Computed values

Q: What does PBEsol give for AlFe3N4 in R3m, no. 160 (biaxially strained by +2.4% in the (0001) plane)?
A: The volume is 9.8 Å³ per atom.

Task: estimate the SevenNet-0 (machine-learned potential) result for In3S4 in Fd-3m, no. 227 (biaxially strained by -2% in the (001) plane).
Answer: volume 25.1 Å³ per atom
In experiments on unstrained In3S4 (Fd-3m), the volume is 22.02 Å³/atom (diffraction).

Task: estimate the PBEsol result for BF5Sr in Pmn2_1, no. 31.
Answer: volume 11.8 Å³ per atom

Q: What does MACE-MPA-0 (machine-learned potential) give for AlLuSi2 in P-3m1, no. 164?
A: The volume is 18.7 Å³ per atom.

Q: What does rev-vdW-DF2 give for elemental sulfur in C2/c, no. 15?
A: The volume is 25.0 Å³ per atom.
Experiment gives S (Fddd) a volume of 25.76 Å³/atom (298 K, diffraction).

Task: estimate the PET-OMat-S (machine-learned potential) result for Ir3Co4Ru in Cm.
Answer: volume 12.5 Å³ per atom

Task: estimate the rVV10 result for C12H8N2Te4 in P-1, no. 2 (biaxially strained by -1% in the (001) plane).
Answer: volume 13.0 Å³ per atom

Q: What does r2SCAN give for W3Nb in Cmcm?
A: The volume is 16.4 Å³ per atom.

Task: estimate the PBEsol result for dicobalt carbide in Pnnm, no. 58 (-0.75% strain applied along the [100] axis).
Answer: volume 8.8 Å³ per atom
When unstrained Co2C (Pnnm) is measured, the volume is 9.38 Å³/atom (diffraction).

Q: What does r2SCAN give for Ge3MnSSe3 in Cm, no. 8 (remark: not the ground state)?
A: The volume is 21.7 Å³ per atom.

Q: What does HSE06 give for HfO8SiSn2 in Pmm2, no. 25?
A: The volume is 11.1 Å³ per atom.

Task: estimate the SevenNet-l3i5 (machine-learned potential) result for ordered PbSe0.25S0.25Te0.5 in I-4, no. 82.
Answer: volume 44.0 Å³ per atom